Lattice constant c, by material and method

EuCoGe3 (I4mm). Experiment gives 9.885 Å (BaNiSn3-type tetragonal, single crystal, x-ray diffraction). Calculations give 9.771 Å with GGA-PBEsol.

Be5Hf (P6/mmm). Measurements give 3.471 Å (CaZn5 type, X-ray diffraction). Calculations give 3.436 Å with r2SCAN meta-GGA, 3.437 Å with GGA-PBE and 3.423 Å with GGA-PBEsol.

KNaO (P4/nmm). In the lab it is 6.214 Å (powder and single-crystal diffraction). Calculations give 6.175 Å with r2SCAN meta-GGA and 6.22 Å with HSE06 hybrid DFT.

LaNiAs (P63/mmc). Experiment gives 16.361 Å (X-ray diffraction). Calculations give 16.34 Å with GGA-PBE.